DFT results

A (100) slab of MnBaGe (P4/nmm, #129) (7.9 Å film) was studied in DFT-PBE (remark: doubtful: this method may have relaxed the cell to another structure than the given one), where its net spin moment equals 0.63 Bohr magnetons per atom.
Within DFT (LDA), CuAu-ordered AlInAs2 (P-4m2) is found to have an atomic volume of 25.0 Å^3/atom.
Experiment gives TaSe2 (P63/mmc) a volume of 21.75 Å³/atom (diffraction). Within DFT (LDA), 1T-TaSe2 is found to have an atomic volume of 20.3 Å^3/atom.
Within DFT-PBE, a sheet of α-GeSe (Pnma, #62) (3 layers) (remark: doubtful) is found to have an electron effective mass m* of 0.16 mₑ.